{"compound": "Ba3CaTi4O10", "space_group": "I4/mmm, No. 139", "system": "lattice fixed to that of Ba3EuTi4O10", "method": "r²SCAN+SOC", "remark": "doubtful: the cells may be in different spin or electronic states, so their differences needn't come from the stated change", "electronic density of states near the Fermi level (within about 0.4 eV) [states/eV per atom]": 0.349}
{"compound": "MgRuAl", "space_group": "Amm2, No. 38", "method": "DFT (r2SCAN)", "cell volume per atom [Å³ per atom]": 14.9}
{"compound": "C2H2N2S2", "space_group": "Pbca, No. 61", "system": "under 1.5 GPa", "method": "DFT (LDA)", "cell volume per atom [Å³ per atom]": 11.9, "measured": "C2H2N2S2 (Pbca) at ambient pressure: volume = 14.53 Å³/atom (296 K, diffraction)"}
{"compound": "BiAs5Se6Te3", "space_group": "P3m1, No. 156", "method": "HSE06+D3", "calculated E_g^dir [eV]": 0.653}
{"compound": "PdS", "space_group": "P63/mmc, No. 194", "system": "(0001) plane strained biaxially by +2%, remaining dimensions unchanged", "method": "DFT-PBEsol", "remark": "without LO-TO splitting", "ω_max(Γ) [cm⁻¹]": 200, "measured": "unstrained PdS (tetragonal PdS, P42/m): highest zone-centre phonon = 400.1 cm⁻¹ (ceramic, 10 K, Raman scattering)"}
{"compound": "ReWZr2S8", "space_group": "P3m1", "method": "r²SCAN+D3(BJ)", "formation enthalpy [eV atom⁻¹]": -1.11}
{"compound": "AuSb3O6", "space_group": "P2/m, No. 10", "method": "WC", "elastic Debye temperature θ_D [K]": 260.8}
{"compound": "PdPtZnTe6", "space_group": "P312", "system": "on the lattice of PdPtNiTe6", "method": "MS-B86bl", "electronic density of states near the Fermi level (within about 0.2 eV) [states/eV per atom]": 0.452}
{"compound": "NbRu2Ag", "space_group": "P4/mmm, No. 123", "method": "PET-OMat-S (machine-learned potential)", "G_H [GPa]": 99.31, "Hill-averaged Young's modulus [GPa]": 258.0, "elastic modulus C11 [GPa]": 303.7, "elastic modulus C12 [GPa]": 134.4, "elastic modulus C13 [GPa]": 191.0, "elastic modulus C33 [GPa]": 292.1}
{"compound": "MgV5O12", "space_group": "C2, No. 5", "system": "-1% strain applied along the [100] axis", "method": "DFT-PBEsol", "calculated E_gap [eV]": 0.00}
{"compound": "HgZnSTe", "space_group": "R3m, No. 160", "method": "DFT (r2SCAN)", "cell volume per atom [Å³ per atom]": 27.2}
{"compound": "V8CrTa", "space_group": "C2/m", "method": "DFT-PBEsol", "lowest optical phonon frequency at Γ (imaginary shown as negative) [cm⁻¹]": 104.0}
{"compound": "LaPtAu2", "space_group": "C2/c", "method": "MACE-MPA-0 (machine-learned potential)", "cell volume per atom [Å³ per atom]": 22.2}
{"compound": "Pb3Hg2S5", "space_group": "I4/mmm, No. 139", "method": "hybrid DFT (HSE06)", "cell volume per atom [Å³ per atom]": 24.6}
{"compound": "Pu2SOF2", "space_group": "I222, No. 23", "method": "DFT-PBEsol", "remark": "doubtful", "electronic density of states near the Fermi level (within about 0.4 eV) [states/eV per atom]": 1.711, "spin polarisation near the Fermi level [%]": 99.95}
{"compound": "Ba3SrNb2O9", "space_group": "P-3m1, No. 164", "system": "sheared by +4.5% between the [0001] and [11-20] axes", "method": "mBJ", "calculated E_gap [eV]": 3.78}
{"compound": "La3CP", "space_group": "Cmcm, No. 63", "method": "DFT-PBEsol", "cell volume per atom [Å³ per atom]": 23.4}
{"compound": "C3HFTe3", "space_group": "P21/c", "system": "at 4 GPa", "method": "r²SCAN+D4+SOC", "electronic density of states near the Fermi level (within about 0.4 eV) [states/eV per atom]": 0.143}
{"compound": "AgCd2InS4", "space_group": "Cm", "method": "hybrid DFT (HSE06)", "lowest photon energy hν with α ≥ 10 μm⁻¹ [eV]": 3.671, "R(589 nm) [%]": 17.97, "index of refraction at 589 nm": 2.454, "imaginary refractive index (589 nm)": 0.193, "index of refraction at 193 nm": 2.530, "imaginary refractive index (193 nm)": 1.378}
{"compound": "NiLiAs", "space_group": "F-43m, No. 216", "method": "DFT-PBEsol", "crystallographic density D_x [g/cm^3]": 5.638, "mean NN distance [Å]": 2.378, "length of lattice vector a [Å]": 5.491, "mean Li-site bond distance (CN = 4) [Å]": 2.378}
{"compound": "HgAsSb", "space_group": "P3m1, No. 156", "system": "-1% isotropic strain within the (0001) plane", "method": "hybrid DFT (HSE06)", "cell volume per atom [Å³ per atom]": 26.3}
{"compound": "SnCl3Br", "space_group": "Pmn21", "system": "at 0.5 GPa", "method": "DFT (r2SCAN)", "hole effective mass (harmonic mean over directions) [m_0]": 2.144}
{"compound": "SrGaTaO5", "space_group": "C2/c, No. 15", "system": "-0.75% strain applied along the [010] axis", "method": "hybrid DFT (HSE06)", "distance from gallium to the furthest atom in its first coordination sphere [Å]": 1.843, "avg. transverse strain ε_T [%]": 0.230}
{"compound": "Au4In3Sn3", "space_group": "P3m1, No. 156", "method": "BEEF-vdW", "remark": "doubtful: it includes the strain energy of another functional's geometry", "formation enthalpy [eV atom⁻¹]": -0.11}